TlAlPAs (#8) by DFT (PBEsol) -> theoretical Eg (direct) 0.216 eV
hexagonal cadmium selenide by hybrid DFT (HSE06) -> theoretical Eg (direct) 1.536 eV, harmonic average of the effective mass of holes over crystal directions 0.280 m_0 [expt.: band gap 1.8 eV (295 K), hole mass 0.6 m_e]
MgPbSnSe3 (#156) by evGW0@r2SCAN -> theoretical Eg (direct) 0.716 eV
C4H11NO2 (#14) by DD-r2SCANH -> theoretical Eg (direct) 9.184 eV
CBr3F3Si (#12), in the unit cell of CCl3F3Si by r2SCAN+SOC -> theoretical Eg (direct) 5.044 eV
RuAs4 (#20) by hybrid DFT (HSE06) -> theoretical Eg (direct) 1.324 eV
IF5 (Cmc21) by DFT (LDA) -> theoretical Eg (direct) 4.873 eV
Ta3SBr7 (Cm), +1.5% uniaxial strain along [010] by rev-vdW-DF2 -> theoretical Eg (direct) 0.763 eV
BaScSiF (#129) by DFT (r2SCAN) -> theoretical Eg (direct) 0.891 eV
Sc2Ti2O7 (#227) by mBJ -> theoretical Eg (direct) 3.574 eV
bismuth trisulfide (#11), in the unit cell of Bi2Se3 by DFT (PBEsol) -> theoretical Eg (direct) 1.196 eV [expt.: Bi2S3 (Pnma): smallest direct gap 1.7 eV (electrodeposited film)]
SrRhO6Br (#149), in the unit cell of SrRhO6I by optB86b-vdW -> theoretical Eg (direct) 1.128 eV
BaPbTi2O6 (#25), in the unit cell of BaPbSn2O6 by hybrid DFT (HSE06) -> theoretical Eg (direct) 3.269 eV
CuCoSnSe4 (#74), (001) plane strained biaxially by +2% by hybrid DFT (HSE06) -> theoretical Eg (direct) 0.850 eV, ΔE vs. the undeformed cell 5.699 meV atom⁻¹, avg. in-plane stress (+ = tension) 2.123 GPa
Sr3PbH2 (#63) by DFT (LDA) (remark: doubtful: the gap is so narrow that the bands may be crossed or inverted) -> theoretical Eg (direct) 0.031 eV
C6H3I2NTe3 (#2) by TASK (remark: doubtful: the gap is so narrow that the bands may be crossed or inverted) -> theoretical Eg (direct) 0.169 eV
Mg2Zn3SeSTe3 (C2221) by hybrid DFT (HSE06) -> theoretical Eg (direct) 2.536 eV, harmonic average of the effective mass of holes over crystal directions 0.371 m_0
TaMnCoAl (#216), (110) plane strained biaxially by +2.4% by HSE03 -> theoretical Eg (direct) 0.950 eV
CaZnPH (#186) by hybrid DFT (HSE06) -> theoretical Eg (direct) 2.934 eV
SrCuSF (#129) by M08-SO -> theoretical Eg (direct) 5.364 eV, median energy of optical transitions 10.57 eV [expt.: band gap 3.1 eV]
BaSr2AlO4F (#140), -2.4% biaxial strain parallel to (110), zero out-of-plane strain by DD-PBE0 -> theoretical Eg (direct) 7.515 eV
Cs3Na6SbAs2O12 (#23), +4.5% [010]/[001] shear strain by r2SCANh -> theoretical Eg (direct) 4.365 eV
InB3N2P2, 2D slab by GW (G0W0@r2SCAN) -> theoretical Eg (direct) 3.007 eV
PtSCl2 (#2), (100) plane strained biaxially by +2.4% by hybrid DFT (HSE06) -> theoretical Eg (direct) 2.883 eV
GeSb6S10 (#166), (0001) plane strained biaxially by +1.5% by r2SCAN+rVV10 -> theoretical Eg (direct) 0.515 eV
Mg2Cu3SbO6 (#167), (10-10) plane strained biaxially by -1.6% by N12-SX -> theoretical Eg (direct) 2.657 eV
AgLi2IrH6 (#164), (0001) plane strained biaxially by -1% by HSEsol -> theoretical Eg (direct) 3.631 eV
Y3Sc3Al2N8 (#160), -1.5% [1-100] uniaxial strain by hybrid DFT (HSE06) -> theoretical Eg (direct) 1.779 eV, ΔE vs. the undeformed cell 2.485 meV atom⁻¹, uniaxial stress (+ tensile, − compressive) -4.615 GPa
Ag4SnSiS6 (#8) by HISS -> theoretical Eg (direct) 1.645 eV
tetragonal tungsten bronze K3Li2Nb5O15 (#127) by DFT (PBEsol) -> theoretical Eg (direct) 2.190 eV [expt.: K3Li2Nb5O15 (P4bm): band gap 3.2 eV (298 K)]
Sr6CSeCl6 (#123), in the unit cell of Sr6CTeCl6 by hybrid DFT (HSE06) -> theoretical Eg (direct) 0.196 eV
CuAgCdSiSe2Te2 (P1), on the lattice of CuAgCdGeSe2Te2 by DFT (PBEsol) -> theoretical Eg (direct) 0.175 eV